Computed values

With HSE06, we obtain for PuPt2Si2 (P4/nmm, No. 129) (+1.5% biaxial strain in the (001) plane) (remark: not the ground state) a density of states within about 0.2 eV of the Fermi level of 0.369 states/eV per atom, a spin polarisation near the Fermi level of 10.59 % and a largest spin moment on one atom of 4.939 μB. With PBEsol, we obtain for WRu6Al5 (Cmmm, No. 65) a volume of 13 Å³/atom. With LDA, we obtain for CuNCO (P21/m) a calculated smallest direct gap of 2.850 eV. With vdW-DF-cx, we obtain for Tl2AsGeH (P21/m, No. 11) (remark: doubtful: it includes the strain energy of another functional's geometry) a formation energy of 0.1 eV/atom. With LDA, we obtain for Cu3Al5 (Pmmm, No. 47) a density of states within about 0.2 eV of the Fermi level of 0.334 states/eV per atom. With PBEsol+DMFT, we obtain for V2CSb (P63/mmc, No. 194) (+4.5% biaxial strain in the (0001) plane, other dimensions held) a largest lasting moment of a d shell in the paramagnet of 0.283 μB, a largest instantaneous moment of a d shell of 1.846 μB and a mass enhancement of the quasiparticles of 1.281. With LDA, we obtain for Ni6CuGe (P-6m2, No. 187) (+3% uniaxial strain along [1-100]) a calculated band gap of 0.0 eV. With HSE06, we obtain for CsRbNiBr5 (Imm2, No. 44) (on the lattice of CsRbNiCl5) a calculated band gap of 1.0 eV. With PET-OMat-S (machine-learned potential), we obtain for PdPt2PTe (P21/m, No. 11) a formation energy of -0.3 eV/atom. Calculations on C6H16O14 (P-1) (-1.5% biaxial strain in the (001) plane, other dimensions held) with rVV10 yield a mean distance to the nearest neighbour of 1.063 Å, a shortest distance from H to its first shell of neighbours of 0.984 Å and a longest distance from H to its first shell of neighbours of 1.017 Å. Calculations on Y8Pd (P-62m) (-2.4% biaxial strain in the (0001) plane, other dimensions held) with MEAM (force field) yield an energy relative to the unstrained cell of 13.40 meV/atom and a mean in-plane stress, positive in tension of -3.063 GPa. Calculations on Zr4NO (I41md, No. 109) (-1% uniaxial strain along [001]) with TPSS (remark: doubtful: the average over energy may be far from the value at the Fermi level itself, and can even change the other way) yield a density of states within about 0.4 eV of the Fermi level of 0.497 states/eV per atom. With rev-vdW-DF2, we obtain for NbAl2 (P6422, No. 181) (on the lattice of WAl2) a density of states within about 0.2 eV of the Fermi level of 0.798 states/eV per atom. Calculations on Mg2CdS2Te (Cmc21, No. 36) with PET-OMat-S (machine-learned potential) (remark: without LO-TO splitting) yield a highest zone-center phonon of 327 cm-1. With BLYP, we obtain for wolframite-type MgWO4 (-0.5% biaxial strain in the (001) plane) an electron effective mass of 2.35 m_e. With r2SCAN, we obtain for RbCrF3 (C2/m, No. 12) a calculated band gap of 1.4 eV. Calculations on In4AlP3As2 (Imm2) with r2SCAN yield a formation energy of -0.4 eV/atom. Calculations on IrCo2PdGa4 (C2/m) (R-3m order) with HSEsol yield a calculated band gap of 0.0 eV. Calculations on CaPtGa6 (P4/mmm, No. 123) with PET-OMAD-S (machine-learned potential) yield a bulk modulus of 72 GPa. With HISS, we obtain for PtCo3Pd (Imm2, No. 44) a calculated band gap of 0.0 eV. As measured, unstrained Mn3WO6 (Ni3TeO6-type, R3) has an ordered moment of 4.4 μB (for Mn, 5 K, neutron powder diffraction). With PBEsol, we obtain for Mn3WO6 (R-3) (-0.5% uniaxial strain along [11-20]) (remark: not the ground state) a largest spin moment on one atom of 4.363 μB, an energy relative to the unstrained cell of 0.143 meV/atom and a uniaxial stress, positive in tension of -0.593 GPa. Calculations on In4AlP4As (R3m, No. 160) (-2% biaxial strain in the (11-20) plane) with HSE06 yield a calculated smallest direct gap of 1.436 eV, an energy relative to the unstrained cell of 9.073 meV/atom and a mean in-plane stress, positive in tension of -2.918 GPa. With PBEsol, we obtain for UNi2P2 (P4/nmm) (remark: doubtful) a density of states within about 0.2 eV of the Fermi level of 1.486 states/eV per atom and a spin polarisation near the Fermi level of 63.00 %. Calculations on SnVS4 (P-3m1, No. 164) with r2SCAN+D3(BJ)-ATM yield a formation energy of -0.8 eV/atom. Calculations on ScPt2Cd (P4/mmm, No. 123) with r2SCAN yield a density of states within about 0.2 eV of the Fermi level of 0.269 states/eV per atom, a mean Fermi velocity of 7.864 10⁵ m/s, a shear modulus (Hill average) of 50.03 GPa, a Young's modulus (Hill average) of 135.3 GPa, an elastic constant C11 of 186.8 GPa and an elastic constant C12 of 158.0 GPa. Calculations on ordered Hf0.25Ti0.75O2 (P422, No. 89) with r2SCAN yield a calculated band gap of 2.6 eV. Calculations on W3N (P6322) (at 12 GPa) with r2SCAN yield a lattice constant a of 5.033 Å, a lattice constant c of 4.692 Å, a density of 18.25 g/cm³, a mean distance to the nearest neighbour of 2.076 Å, a shortest distance from N to its first shell of neighbours of 2.076 Å and a longest distance from N to its first shell of neighbours of 2.076 Å. With r2SCAN, we obtain for SrOsFeS6 (P-31m, No. 162) a density of states within about 0.4 eV of the Fermi level of 0.572 states/eV per atom. Calculations on MnRh2WO8 (P2/m, No. 10) with MACE-MPA-0 (machine-learned potential) yield a bulk modulus of 170 GPa. With r2SCAN, we obtain for Ru2Ni6Si3Ge (Pm, No. 6) (+0.5% biaxial strain in the (100) plane) a longest distance from Si to its first shell of neighbours of 2.571 Å and a strain normal to the (100) plane of -0.636 %. With PBEsol, we obtain for BaC4O4 (I41/amd, No. 141) (remark: doubtful) a hole mass (harmonic mean over directions) of 2.403 m_e. With LDA, we obtain for In4GaP3As2 (Imm2, No. 44) a calculated smallest direct gap of 0.197 eV.